Relaxed structures from a DFT study of Sr on Si's site in HfSiO4 (I41/amd)

They can include metastable forms and reference structures, such as a clean host or a free molecule. Learned potentials proposed many of the starting structures, and made any amorphous part.

A periodic cell (Hf16O64Si15Sr, charge -2), relaxed in r2SCAN with forces of up to 0.13 eV/Å left:
96
Lattice="6.5812 -6.5812 5.9708 6.5812 6.5812 5.9708 -6.5812 -6.5812 5.9708" pbc="T T T"
O 1.211 -1.621 2.641
O -1.231 -1.533 2.664
Si 0.004 -1.617 3.718
Hf 3.091 1.644 3.742
O 3.282 -0.433 4.142
O 3.312 -2.862 4.156
O -0.015 -2.87 4.764
O 0.053 -0.466 4.864
Hf -0.033 -4.939 5.197
Si 3.307 -1.643 5.216
O -4.43 -5.007 5.528
O -2.068 -4.941 5.646
O 2.049 -4.942 5.635
O 4.524 -4.898 5.667
O 2.139 1.635 5.717
O 4.556 1.647 5.675
O 2.101 -1.691 6.301
O 4.518 -1.633 6.292
Hf 6.625 -1.672 6.579
Hf 6.599 5.015 6.623
Si -3.32 -4.943 6.702
Si 3.264 -4.943 6.678
O 6.939 -3.559 6.723
Hf 0.013 -1.649 6.686
O 6.705 -6.24 6.812
Si 3.354 1.64 6.751
O -0.047 -6.144 7.083
O -0.046 -3.73 7.087
O 6.618 0.44 7.124
O 6.615 2.864 7.128
O -3.361 -3.701 7.738
O -3.361 -6.16 7.768
O 3.337 -6.144 7.771
O 3.329 -3.75 7.789
O 3.349 0.411 7.812
O 3.338 2.861 7.821
Hf -3.327 -8.218 8.196
Hf 3.286 -8.242 8.194
Si -0.148 -4.938 8.175
Sr 5.867 -4.736 8.191
Hf 3.294 -1.649 8.197
Si 6.603 1.651 8.202
O -1.243 -8.14 8.536
O 1.215 -8.1 8.554
O 1.231 -1.772 8.573
O 5.386 -1.828 8.593
O -1.226 -1.71 8.552
O 7.816 -1.642 8.629
O -1.346 -4.932 9.244
O 1.056 -4.936 9.269
O 5.367 1.643 9.27
O 7.773 1.636 9.331
O 7.736 -4.942 9.508
Si -0.021 -8.143 9.601
Si -0.005 -1.714 9.622
Hf 3.074 -4.966 9.677
Si 6.594 -1.681 9.682
Hf 3.292 1.631 9.698
Hf 9.866 1.65 9.715
O 3.303 -9.45 10.115
O 3.169 -7.048 10.05
O 3.214 -2.871 10.074
O 9.863 -2.857 10.1
O 3.342 -0.464 10.083
O 9.917 -0.42 10.141
O 4.916 -5.04 10.15
O -0.053 -9.401 10.564
O -0.003 -0.461 10.6
O -0.011 -6.962 10.725
O -0.013 -2.897 10.738
O 6.541 -0.437 10.733
O 6.589 -2.857 10.806
Hf 0.09 -11.513 11.131
Si 3.294 -8.208 11.165
Hf -0.045 -4.923 11.213
Si 3.289 -1.68 11.165
Si 9.886 -1.654 11.183
Hf 6.612 -4.957 11.32
O 2.243 -4.946 11.6
O 4.518 -8.169 12.228
O 2.083 -1.674 12.237
O 4.498 -1.705 12.244
O 2.108 -8.13 12.251
O 11.088 -1.685 12.269
O 8.667 -1.614 12.252
O 4.872 -4.876 12.469
Hf 6.582 -1.654 12.649
Si 3.343 -4.925 12.817
O 6.799 -6.221 13.185
O 6.835 -3.649 13.184
O 3.14 -6.159 13.862
O 3.09 -3.7 13.861
Hf 3.27 -8.227 14.165
Si 6.569 -4.929 14.155
O 5.345 -4.932 15.227
O 7.813 -4.941 15.247

A periodic cell (Hf16O64Si15Sr), relaxed in r2SCAN with forces of up to 0.38 eV/Å left:
96
Lattice="6.5812 -6.5812 5.9708 6.5812 6.5812 5.9708 -6.5812 -6.5812 5.9708" pbc="T T T"
O 1.23 -1.645 2.634
O -1.218 -1.477 2.67
Si 0.027 -1.611 3.715
Hf 3.159 1.647 3.743
O 3.309 -2.867 4.141
O 3.291 -0.428 4.143
O -0.004 -2.858 4.764
O 0.075 -0.431 4.843
Hf -0.017 -4.942 5.172
Si 3.304 -1.647 5.21
O -4.44 -4.946 5.562
O -2.067 -4.944 5.645
O 2.043 -4.943 5.625
O 4.509 -4.932 5.646
O 4.559 1.648 5.657
O 2.204 1.63 5.779
O 2.094 -1.664 6.297
O 4.51 -1.643 6.295
Hf 6.61 -1.708 6.613
Hf 6.607 4.999 6.617
Si -3.312 -4.936 6.712
Si 3.26 -4.939 6.657
Hf 0.001 -1.656 6.676
O 6.725 -3.631 6.848
Si 3.432 1.64 6.798
O 6.711 -6.241 6.858
O -0.065 -6.148 7.071
O -0.064 -3.725 7.071
O 6.595 0.425 7.122
O 6.602 2.856 7.123
O -3.352 -6.153 7.777
O 3.336 -6.116 7.796
O 3.319 -3.761 7.796
O -3.339 -3.708 7.765
O 3.401 0.412 7.838
O 3.391 2.866 7.84
Si -0.199 -4.936 8.134
Hf 3.297 -8.251 8.188
Hf -3.307 -8.194 8.192
Hf 3.303 -1.632 8.191
Si 6.613 1.64 8.194
Sr 5.808 -4.907 8.366
O -1.223 -1.713 8.545
O -1.226 -8.172 8.555
O 1.223 -8.125 8.552
O 5.371 -1.821 8.625
O 1.227 -1.735 8.562
O 7.816 -1.649 8.612
O -1.353 -4.938 9.239
O 1.016 -4.94 9.228
O 5.4 1.641 9.289
O 7.827 1.631 9.275
Si -0.001 -8.171 9.623
Hf 2.908 -4.948 9.59
O 7.77 -4.927 9.556
Si -0.006 -1.707 9.623
Si 6.604 -1.687 9.683
Hf 3.326 1.635 9.734
Hf 9.905 1.649 9.699
O 3.314 -9.424 10.093
O 3.161 -7 10.057
O 3.227 -2.917 10.084
O 9.87 -2.861 10.109
O 3.321 -0.479 10.089
O 9.901 -0.421 10.095
O 4.819 -5.07 10.544
O 0.02 -9.417 10.618
O -0.008 -0.464 10.623
O -0.008 -6.972 10.724
O -0.001 -2.909 10.722
O 6.572 -0.447 10.737
O 6.601 -2.88 10.804
Hf 0.08 -11.525 11.204
Si 3.282 -8.197 11.155
Hf -0.075 -4.94 11.214
Si 3.297 -1.695 11.165
Si 9.887 -1.639 11.172
Hf 6.85 -4.931 11.363
O 2.119 -4.959 11.557
O 4.661 -4.58 11.924
O 4.516 -8.16 12.208
O 2.093 -1.702 12.241
O 4.512 -1.678 12.239
O 2.096 -8.185 12.25
O 11.088 -1.656 12.265
O 8.671 -1.619 12.252
Si 3.209 -4.91 12.739
Hf 6.581 -1.638 12.655
O 6.639 -6.16 13.15
O 6.742 -3.689 13.182
O 3.289 -6.154 13.74
O 3.228 -3.708 13.794
Hf 3.279 -8.245 14.152
Si 6.631 -4.932 14.227
O 5.364 -4.919 15.225
O 7.866 -4.97 15.259

A periodic cell (Hf16O64Si15Sr, charge +2), relaxed in r2SCAN with forces of up to 0.29 eV/Å left:
96
Lattice="6.5812 -6.5812 5.9708 6.5812 6.5812 5.9708 -6.5812 -6.5812 5.9708" pbc="T T T"
O -1.23 -1.62 2.645
O 1.217 -1.535 2.687
Hf 3.63 1.608 3.612
Si -0.028 -1.61 3.73
O 3.409 -0.427 4.118
O 3.325 -2.859 4.175
O 1.68 1.507 4.405
O -0.015 -2.858 4.788
O -0.083 -0.454 4.865
Hf 0.009 -4.931 5.225
Si 3.323 -1.617 5.223
O -4.534 -4.959 5.62
O -2.064 -4.956 5.648
O 4.486 -5.013 5.581
O 4.462 1.623 5.587
O 2.08 -4.952 5.66
O 6.462 -3.263 6.058
O 2.08 -1.615 6.268
O 4.514 -1.533 6.327
Si -3.3 -4.972 6.661
Si 3.329 -4.964 6.717
Hf -0.011 -1.688 6.663
Si 3.335 1.652 6.737
Hf 6.565 5.051 6.692
Hf 6.545 -1.313 6.837
O 6.557 -6.132 6.901
O 0.068 -6.199 7.114
O 0.056 -3.761 7.092
O 6.568 2.972 7.142
O 6.539 0.609 7.172
O 3.323 -6.168 7.801
O -3.339 -6.138 7.807
O -3.413 -3.775 7.794
O 3.404 -3.719 7.76
O 3.289 0.421 7.765
O 3.285 2.859 7.794
Hf -3.315 -8.26 8.223
Hf 3.31 -8.207 8.208
Si 0.183 -4.975 8.156
Sr 7.161 -4.368 8.208
Hf 3.258 -1.673 8.194
Si 6.545 1.825 8.262
O -1.222 -8.223 8.649
O 1.214 -8.239 8.631
O -1.233 -1.772 8.561
O 7.744 -1.777 8.623
O 1.215 -1.746 8.554
O 5.379 -1.687 8.613
O -1.034 -4.99 9.245
O 1.332 -4.953 9.274
O 5.321 1.708 9.302
O 7.758 1.704 9.327
O 5.39 -4.956 9.522
Si -0.004 -1.794 9.608
Si 0.004 -8.184 9.685
Hf 3.408 -4.953 9.722
Hf 3.258 1.642 9.694
Si 6.547 -1.657 9.756
Hf 9.833 1.63 9.757
O 3.245 -9.458 10.127
O 3.268 -7.021 10.131
O 3.293 -2.869 10.118
O 9.919 -2.918 10.089
O 9.828 -0.488 10.098
O 3.291 -0.441 10.097
O 0.215 -9.638 10.591
O -0.009 -0.578 10.649
O -0.012 -2.949 10.726
O -0.015 -7.059 10.835
O 6.559 -2.889 10.799
O 6.568 -0.421 10.769
Hf -0.05 -11.802 11.067
Si 3.238 -8.236 11.203
Hf 0.055 -4.883 11.192
Si 3.285 -1.651 11.195
Si 9.863 -1.7 11.186
Hf 6.304 -4.985 11.326
O 4.363 -4.962 11.742
O 1.993 -4.943 11.66
O 8.473 -4.667 11.797
O 4.45 -8.269 12.292
O 2.022 -8.179 12.299
O 8.642 -1.691 12.264
O 11.08 -1.672 12.255
O 2.068 -1.649 12.273
O 4.497 -1.643 12.291
Hf 6.58 -1.679 12.696
Si 3.145 -4.944 12.78
O 6.5 -6.213 13.117
O 6.454 -3.731 13.171
O 3.155 -6.172 13.828
O 3.198 -3.725 13.835
Hf 3.307 -8.214 14.182
Si 6.528 -4.993 14.179
O 7.787 -5.056 15.193
O 5.305 -5.045 15.236

A periodic cell (Hf16O64Si15Sr, charge +4, atomic moments summing to 1.6 μB), relaxed in r2SCAN with forces of up to 0.24 eV/Å left:
96
Lattice="6.5812 -6.5812 5.9708 6.5812 6.5812 5.9708 -6.5812 -6.5812 5.9708" pbc="T T T"
O -1.23 -1.623 2.617
O 1.205 -1.543 2.663
Hf 3.635 1.594 3.622
Si -0.034 -1.607 3.716
O 3.401 -0.439 4.118
O 3.33 -2.88 4.183
O 1.682 1.5 4.413
O -0.014 -2.84 4.789
O -0.133 -0.412 4.814
Hf 0.01 -4.928 5.224
Si 3.31 -1.629 5.224
O 4.527 -5.069 5.634
O -2.091 -4.961 5.625
O 4.475 1.617 5.59
O -4.599 -5.013 5.711
O 2.099 -4.952 5.658
O 6.444 -3.257 6.039
O 2.058 -1.61 6.264
O 4.5 -1.539 6.33
Si -3.293 -4.99 6.676
Si 3.331 -4.972 6.732
Hf -0.021 -1.691 6.679
Si 3.347 1.648 6.739
Hf 6.56 4.93 6.686
Hf 6.532 -1.303 6.826
O 6.539 -6.088 6.994
O 0.054 -6.187 7.109
O 0.044 -3.753 7.085
O 6.572 2.947 7.144
O 6.549 0.61 7.164
O -3.324 -6.151 7.821
O 3.316 -6.167 7.83
O -3.391 -3.777 7.793
O 3.395 -3.733 7.785
O 3.292 0.421 7.772
O 3.301 2.857 7.794
Si 0.156 -4.963 8.148
Hf -3.309 -8.271 8.228
Hf 3.293 -8.226 8.21
Sr 7.296 -4.226 8.209
Hf 3.249 -1.665 8.19
Si 6.557 1.799 8.271
O -1.222 -8.224 8.645
O 1.214 -8.219 8.626
O -1.225 -1.745 8.583
O 1.213 -1.739 8.575
O 5.369 -1.678 8.598
O 7.743 -1.75 8.625
O -1.033 -4.973 9.254
O 1.304 -4.948 9.274
O 5.333 1.695 9.308
O 7.766 1.688 9.334
O 5.433 -4.981 9.424
Si -0.001 -1.763 9.638
Si 0.004 -8.172 9.679
Hf 3.288 -4.96 9.733
Si 6.53 -1.65 9.743
Hf 3.276 1.63 9.679
Hf 9.829 1.621 9.738
O 3.232 -9.473 10.138
O 3.282 -7.024 10.136
O 3.306 -2.885 10.121
O 9.909 -2.922 10.083
O 9.829 -0.482 10.095
O 3.286 -0.445 10.098
O 0.254 -9.617 10.594
O 6.507 -2.957 10.707
O -0.003 -0.558 10.711
O -0.025 -7.046 10.829
O -0.012 -2.931 10.759
O 6.56 -0.449 10.794
Hf -0.053 -11.749 11.011
Si 3.237 -8.246 11.212
Hf 0.043 -4.896 11.195
Si 3.282 -1.656 11.194
Si 9.855 -1.702 11.177
Hf 6.353 -4.99 11.38
O 2.008 -4.948 11.63
O 4.382 -4.943 11.68
O 8.487 -4.666 11.794
O 4.457 -8.271 12.294
O 2.016 -8.191 12.305
O 4.493 -1.651 12.291
O 8.629 -1.706 12.252
O 11.077 -1.657 12.253
O 2.053 -1.634 12.268
Hf 6.568 -1.662 12.711
Si 3.176 -4.94 12.751
O 6.511 -6.202 13.119
O 6.468 -3.728 13.158
O 3.191 -6.164 13.806
O 3.201 -3.726 13.815
Hf 3.322 -8.198 14.179
Si 6.541 -4.979 14.18
O 5.318 -5.017 15.239
O 7.791 -5.049 15.204

A periodic cell (Hf16O64Si15Sr, charge -1, atomic moments summing to 0.9 μB), relaxed in r2SCAN with forces of up to 0.16 eV/Å left:
96
Lattice="6.5812 -6.5812 5.9708 6.5812 6.5812 5.9708 -6.5812 -6.5812 5.9708" pbc="T T T"
O 1.21 -1.617 2.638
O -1.235 -1.539 2.679
Si 0.009 -1.616 3.723
Hf 3.119 1.644 3.749
O 3.301 -2.861 4.142
O 3.284 -0.43 4.152
O -0.005 -2.87 4.769
O 0.072 -0.469 4.876
Hf -0.023 -4.937 5.191
Si 3.304 -1.65 5.215
O -4.43 -5.031 5.543
O -2.066 -4.939 5.65
O 2.051 -4.946 5.633
O 4.521 -4.881 5.667
O 2.147 1.637 5.75
O 4.541 1.648 5.667
O 2.102 -1.686 6.309
O 4.516 -1.65 6.295
Hf 6.627 -1.649 6.576
Hf 6.59 5.039 6.644
Si -3.316 -4.945 6.711
Si 3.263 -4.946 6.678
O 6.966 -3.555 6.731
Hf 0.008 -1.658 6.69
Si 3.372 1.639 6.773
O 6.63 -6.202 6.861
O -0.055 -6.148 7.08
O -0.05 -3.729 7.085
O 6.598 0.442 7.125
O 6.597 2.872 7.128
O -3.357 -3.704 7.748
O -3.35 -6.155 7.785
O 3.324 -6.138 7.787
O 3.319 -3.76 7.807
O 3.366 0.407 7.824
O 3.348 2.859 7.835
Hf -3.324 -8.205 8.195
Hf 3.289 -8.246 8.196
Si -0.162 -4.939 8.161
Sr 5.867 -4.609 8.235
Hf 3.295 -1.647 8.198
Si 6.602 1.659 8.199
O -1.244 -8.138 8.538
O 1.209 -8.13 8.55
O 5.391 -1.845 8.592
O -1.223 -1.701 8.56
O 1.232 -1.747 8.579
O 7.819 -1.631 8.626
O 1.054 -4.938 9.243
O -1.34 -4.927 9.251
O 5.38 1.644 9.282
O 7.792 1.64 9.307
O 7.748 -4.952 9.526
Si -0.025 -8.154 9.605
Si -0.004 -1.701 9.633
Hf 3.009 -4.972 9.662
Si 6.6 -1.675 9.683
Hf 3.319 1.626 9.722
Hf 9.879 1.65 9.708
O 3.297 -9.446 10.119
O 3.158 -7.031 10.065
O 3.226 -2.907 10.099
O 9.862 -2.858 10.104
O 3.346 -0.484 10.079
O 9.913 -0.417 10.132
O 4.95 -5.114 10.152
O -0.06 -9.408 10.575
O 0.007 -0.45 10.623
O -0.009 -6.963 10.722
O -0.012 -2.891 10.738
O 6.543 -0.438 10.735
O 6.589 -2.868 10.794
Hf 0.088 -11.518 11.162
Si 3.292 -8.207 11.169
Hf -0.072 -4.911 11.208
Si 3.286 -1.69 11.171
Si 9.881 -1.649 11.183
Hf 6.703 -4.965 11.316
O 2.131 -4.953 11.585
O 4.711 -4.854 12.123
O 4.519 -8.175 12.229
O 2.077 -1.662 12.242
O 4.496 -1.701 12.247
O 2.108 -8.122 12.257
O 11.081 -1.674 12.274
O 8.659 -1.627 12.252
Hf 6.571 -1.648 12.648
Si 3.246 -4.927 12.771
O 6.71 -6.189 13.172
O 6.722 -3.686 13.168
O 3.188 -6.152 13.824
O 3.146 -3.704 13.822
Hf 3.276 -8.235 14.166
Si 6.616 -4.935 14.202
O 5.349 -4.938 15.209
O 7.845 -4.942 15.258

A periodic cell (Hf16O64Si15Sr, charge +1, atomic moments summing to 0.9 μB), relaxed in r2SCAN with forces of up to 0.34 eV/Å left:
96
Lattice="6.5812 -6.5812 5.9708 6.5812 6.5812 5.9708 -6.5812 -6.5812 5.9708" pbc="T T T"
O -1.22 -1.605 2.655
O 1.225 -1.567 2.688
Si -0.013 -1.619 3.735
Hf 3.455 1.605 3.724
O 3.337 -2.867 4.196
O 3.375 -0.439 4.153
O -0.005 -2.868 4.793
O -0.068 -0.483 4.883
Hf 0.004 -4.926 5.25
Si 3.315 -1.629 5.249
O -4.532 -4.961 5.623
O 4.496 -5.023 5.594
O 4.493 1.644 5.631
O 2.08 -4.953 5.668
O -2.078 -4.931 5.666
O 6.424 -3.206 5.935
O 1.962 1.619 5.861
O 2.08 -1.644 6.302
O 4.507 -1.521 6.352
Si -3.314 -4.971 6.701
Si 3.327 -4.971 6.725
Hf -0.017 -1.688 6.674
Hf 6.574 5.062 6.703
Hf 6.549 -1.279 6.83
Si 3.318 1.634 6.759
O 6.58 -6.123 6.883
O 0.028 -6.194 7.129
O 0.035 -3.761 7.11
O 6.546 0.625 7.177
O 6.582 2.987 7.158
O -3.28 -6.162 7.807
O 3.309 -6.172 7.811
O -3.471 -3.764 7.806
O 3.417 -3.723 7.766
O 3.375 0.419 7.833
O 3.322 2.858 7.822
Sr 6.916 -4.216 8.098
Hf -3.31 -8.242 8.233
Hf 3.319 -8.218 8.215
Si 0.093 -4.975 8.19
Hf 3.26 -1.666 8.216
Si 6.565 1.838 8.273
O -1.219 -8.234 8.649
O 1.224 -8.198 8.61
O -1.239 -1.785 8.574
O 1.214 -1.739 8.569
O 5.399 -1.724 8.613
O 7.754 -1.7 8.625
O -1.132 -4.961 9.26
O 1.269 -4.961 9.292
O 5.352 1.715 9.329
O 7.78 1.699 9.333
O 5.344 -4.98 9.52
Si -0.009 -1.794 9.616
Si 0.019 -8.167 9.663
Hf 3.285 1.64 9.71
O 8.029 -5.124 9.826
Hf 3.396 -4.961 9.755
Si 6.566 -1.637 9.761
Hf 9.85 1.633 9.751
O 3.247 -9.456 10.131
O 3.261 -7.028 10.144
O 3.278 -2.869 10.121
O 9.89 -2.901 10.116
O 9.847 -0.475 10.107
O 3.312 -0.447 10.122
O 0.326 -9.614 10.519
O -0.027 -0.57 10.643
O 0.001 -2.932 10.747
O -0.029 -7.059 10.83
O 6.59 -2.876 10.79
O 6.557 -0.409 10.78
Hf -0.022 -11.796 11.038
Si 3.235 -8.242 11.212
Hf 0.035 -4.872 11.182
Si 3.292 -1.662 11.208
Si 9.868 -1.683 11.199
Hf 6.447 -5.006 11.256
O 2.015 -4.948 11.664
O 4.429 -4.943 11.742
O 4.443 -8.286 12.301
O 2.011 -8.18 12.3
O 4.508 -1.674 12.293
O 8.648 -1.679 12.271
O 11.087 -1.66 12.267
O 2.073 -1.642 12.28
Hf 6.585 -1.683 12.692
Si 3.199 -4.942 12.766
O 6.475 -6.227 13.121
O 6.535 -3.734 13.145
O 3.194 -6.173 13.822
O 3.217 -3.724 13.836
Hf 3.303 -8.229 14.191
Si 6.555 -4.994 14.156
O 7.811 -5.095 15.179
O 5.334 -4.998 15.229

A periodic cell (Hf16O64Si15Sr, charge +3, atomic moments summing to 0.8 μB), relaxed in r2SCAN with forces of up to 0.30 eV/Å left:
96
Lattice="6.5812 -6.5812 5.9708 6.5812 6.5812 5.9708 -6.5812 -6.5812 5.9708" pbc="T T T"
O -1.226 -1.625 2.632
O 1.216 -1.548 2.679
Hf 3.635 1.603 3.618
Si -0.028 -1.611 3.724
O 3.409 -0.431 4.117
O 3.33 -2.867 4.177
O 1.683 1.503 4.406
O -0.014 -2.851 4.789
O -0.1 -0.436 4.842
Hf 0.01 -4.93 5.224
Si 3.319 -1.621 5.223
O -2.074 -4.955 5.638
O 4.503 -5.033 5.603
O 4.47 1.623 5.59
O -4.56 -4.982 5.658
O 2.087 -4.952 5.659
O 6.453 -3.259 6.053
O 2.072 -1.609 6.267
O 4.508 -1.533 6.328
Si -3.294 -4.978 6.668
Si 3.328 -4.964 6.722
Hf -0.014 -1.689 6.669
Si 3.343 1.653 6.739
Hf 6.564 4.99 6.697
Hf 6.54 -1.305 6.831
O 6.569 -6.116 6.96
O 0.062 -6.192 7.114
O 0.053 -3.755 7.089
O 6.573 2.962 7.143
O 6.55 0.613 7.165
O 3.316 -6.164 7.814
O -3.326 -6.141 7.814
O -3.397 -3.773 7.794
O 3.389 -3.722 7.769
O 3.289 0.424 7.769
O 3.293 2.86 7.796
Hf -3.311 -8.262 8.224
Hf 3.307 -8.212 8.207
Si 0.171 -4.967 8.152
Sr 7.235 -4.293 8.209
Hf 3.258 -1.667 8.193
Si 6.553 1.814 8.266
O -1.218 -8.225 8.645
O 1.216 -8.229 8.626
O -1.225 -1.751 8.574
O 7.746 -1.759 8.622
O 1.216 -1.734 8.566
O 5.377 -1.677 8.605
O -1.03 -4.976 9.252
O 1.319 -4.947 9.274
O 5.328 1.703 9.303
O 7.765 1.7 9.329
O 5.406 -4.946 9.459
Si 0 -1.771 9.626
Si 0.007 -8.176 9.681
Hf 3.345 -4.954 9.719
Si 6.542 -1.652 9.749
Hf 3.268 1.638 9.693
Hf 9.832 1.628 9.749
O 3.241 -9.461 10.131
O 3.278 -7.018 10.133
O 3.301 -2.876 10.12
O 9.919 -2.917 10.087
O 9.831 -0.482 10.095
O 3.289 -0.441 10.098
O 0.242 -9.625 10.594
O -0.008 -2.932 10.744
O -0.002 -0.561 10.687
O -0.017 -7.05 10.83
O 6.536 -2.918 10.759
O 6.569 -0.432 10.779
Hf -0.056 -11.769 11.048
Si 3.242 -8.237 11.207
Hf 0.053 -4.884 11.194
Si 3.287 -1.651 11.194
Si 9.862 -1.697 11.181
Hf 6.336 -4.992 11.344
O 2.008 -4.941 11.641
O 4.379 -4.948 11.701
O 8.483 -4.659 11.795
O 4.456 -8.267 12.294
O 2.023 -8.179 12.3
O 8.64 -1.697 12.259
O 11.082 -1.661 12.253
O 2.062 -1.641 12.269
O 4.498 -1.645 12.291
Hf 6.576 -1.669 12.695
Si 3.168 -4.938 12.761
O 6.507 -6.201 13.113
O 6.463 -3.732 13.16
O 3.181 -6.163 13.814
O 3.209 -3.724 13.822
Hf 3.317 -8.203 14.181
Si 6.537 -4.985 14.181
O 7.787 -5.05 15.203
O 5.317 -5.029 15.243

A periodic cell (Hf16O64Si15Sr, charge -2), relaxed in r2SCAN with forces of up to 0.27 eV/Å left:
96
Lattice="6.5812 -6.5812 5.9708 6.5812 6.5812 5.9708 -6.5812 -6.5812 5.9708" pbc="T T T"
O -1.236 -1.576 2.711
O 1.225 -1.576 2.683
Si 0.007 -1.616 3.746
Hf 3.211 1.626 3.821
O 3.351 -2.853 4.176
O 3.32 -0.437 4.184
O 0.004 -2.87 4.802
O 0.071 -0.505 4.92
Hf 0.003 -4.904 5.254
Si 3.326 -1.644 5.255
O -4.472 -4.988 5.582
O 4.503 -4.945 5.612
O -2.065 -4.922 5.685
O 2.081 -4.897 5.688
O 4.541 1.66 5.679
O 2.105 1.649 5.817
O 6.686 -3.272 6.281
O 2.108 -1.695 6.337
O 4.517 -1.566 6.345
Si -3.321 -4.94 6.729
Si 3.327 -4.948 6.736
Hf 0.014 -1.65 6.716
Hf 6.611 -1.431 6.743
Hf 6.583 5.141 6.713
Si 3.359 1.651 6.797
O 6.588 -6.089 6.919
O 0.009 -6.13 7.089
O 0.002 -3.721 7.151
O 6.581 0.589 7.152
O 6.577 2.993 7.173
O 3.288 -6.172 7.788
O -3.316 -6.148 7.804
O -3.401 -3.706 7.785
O 3.474 -3.74 7.825
O 3.415 0.415 7.846
O 3.355 2.872 7.867
Hf -3.301 -8.189 8.227
Hf 3.293 -8.203 8.229
Si -0.006 -4.959 8.218
Sr 6.383 -4.229 8.231
Hf 3.296 -1.651 8.22
Si 6.583 1.795 8.243
O 1.225 -8.077 8.529
O -1.238 -8.029 8.531
O -1.214 -1.691 8.599
O 1.233 -1.702 8.607
O 5.395 -1.685 8.632
O 7.79 -1.692 8.65
O -1.219 -4.968 9.292
O 1.206 -4.971 9.296
O 5.376 1.69 9.332
O 7.789 1.692 9.336
Si -0.011 -8.277 9.574
O 7.884 -5.06 9.601
O 5.203 -5.298 9.693
Si 0.005 -1.707 9.67
Si 6.589 -1.621 9.743
Hf 3.296 1.633 9.735
Hf 9.879 1.646 9.745
Hf 3.317 -4.982 9.838
O -0.057 -9.803 9.93
O 3.192 -7.043 10.141
O 3.277 -2.873 10.127
O 9.912 -2.862 10.121
O 3.334 -0.456 10.117
O 9.843 -0.441 10.137
O 3.234 -9.455 10.162
O -0.002 -2.908 10.747
O 0.009 -0.491 10.704
O 0.011 -7.176 10.79
O 6.543 -2.88 10.756
O 6.588 -0.405 10.786
Hf 0.02 -11.542 11.082
Si 3.273 -8.231 11.226
Hf -0.014 -4.893 11.177
Si 3.287 -1.661 11.203
Si 9.881 -1.659 11.207
Hf 6.576 -5.027 11.25
O 2.026 -4.925 11.664
O 4.465 -4.882 11.826
O 4.516 -8.239 12.276
O 2.111 -8.105 12.34
O 4.506 -1.667 12.263
O 8.648 -1.691 12.25
O 2.078 -1.638 12.278
O 11.084 -1.638 12.291
Hf 6.577 -1.638 12.679
Si 3.207 -4.915 12.789
O 6.586 -6.168 13.113
O 6.578 -3.701 13.132
O 3.165 -6.151 13.837
O 3.204 -3.694 13.854
Hf 3.304 -8.224 14.193
Si 6.575 -4.926 14.202
O 5.296 -5.185 15.177
O 7.863 -5.153 15.176

A periodic cell (Hf16O64Si15Sr, charge +4, net moment 2 μB), relaxed in HSE06 with forces of up to 0.18 eV/Å left:
96
Lattice="6.5812 -6.5812 5.9708 6.5812 6.5812 5.9708 -6.5812 -6.5812 5.9708" pbc="T T T"
O -1.221 -1.617 2.618
O 1.197 -1.542 2.664
Hf 3.638 1.592 3.62
Si -0.034 -1.609 3.72
O 3.396 -0.442 4.122
O 3.328 -2.873 4.181
O 1.693 1.499 4.444
O -0.015 -2.841 4.785
O -0.132 -0.418 4.814
Hf 0.009 -4.931 5.224
Si 3.309 -1.629 5.223
O 4.521 -5.069 5.633
O -2.102 -4.963 5.625
O 4.473 1.615 5.595
O -4.608 -5.015 5.727
O 2.098 -4.953 5.663
O 1.915 1.915 5.813
O 6.442 -3.246 6.007
O 2.065 -1.611 6.265
O 4.497 -1.543 6.325
Si -3.298 -4.992 6.675
Si 3.329 -4.972 6.728
Hf -0.02 -1.694 6.674
Si 3.347 1.649 6.738
Hf 6.561 4.914 6.689
Hf 6.53 -1.301 6.828
O 6.546 -6.079 7.013
O 0.052 -6.18 7.112
O 0.043 -3.757 7.087
O 6.572 2.938 7.145
O 6.554 0.613 7.167
O 3.322 -6.16 7.829
O -3.324 -6.148 7.818
O -3.393 -3.783 7.79
O 3.397 -3.741 7.784
O 3.291 0.427 7.769
O 3.303 2.85 7.793
Si 0.154 -4.961 8.147
Hf -3.311 -8.272 8.226
Hf 3.292 -8.227 8.209
Sr 7.322 -4.199 8.21
Hf 3.247 -1.668 8.192
Si 6.559 1.797 8.272
O -1.216 -8.227 8.649
O 1.206 -8.218 8.626
O 7.736 -1.751 8.628
O -1.221 -1.739 8.587
O 1.204 -1.734 8.579
O 5.371 -1.68 8.601
O -1.03 -4.968 9.252
O 1.296 -4.947 9.274
O 5.339 1.694 9.306
O 7.763 1.687 9.331
O 5.441 -4.974 9.406
Si -0.003 -1.758 9.642
Si 0.005 -8.172 9.681
Hf 3.271 -4.958 9.729
Si 6.527 -1.656 9.744
Hf 3.28 1.631 9.684
Hf 9.826 1.622 9.745
O 3.23 -9.468 10.138
O 3.281 -7.029 10.137
O 3.303 -2.88 10.121
O 9.905 -2.92 10.087
O 9.83 -0.488 10.097
O 3.281 -0.45 10.101
O 0.261 -9.606 10.605
O 6.505 -2.966 10.691
O -0.004 -0.559 10.719
O -0.027 -7.046 10.824
O -0.014 -2.924 10.757
O 6.557 -0.46 10.794
Hf -0.054 -11.742 11.004
Si 3.235 -8.247 11.211
Hf 0.045 -4.893 11.194
Si 3.281 -1.657 11.195
Si 9.854 -1.703 11.178
Hf 6.36 -4.992 11.385
O 2.015 -4.951 11.632
O 4.379 -4.944 11.67
O 4.45 -8.27 12.292
O 2.018 -8.195 12.302
O 4.489 -1.656 12.288
O 8.633 -1.708 12.252
O 11.072 -1.658 12.251
O 2.059 -1.636 12.268
Si 3.181 -4.941 12.747
Hf 6.569 -1.658 12.705
O 6.514 -6.197 13.125
O 6.468 -3.733 13.159
O 3.198 -6.16 13.802
O 3.206 -3.735 13.811
Hf 3.318 -8.202 14.181
Si 6.543 -4.977 14.18
O 5.322 -5.011 15.234
O 7.787 -5.049 15.202
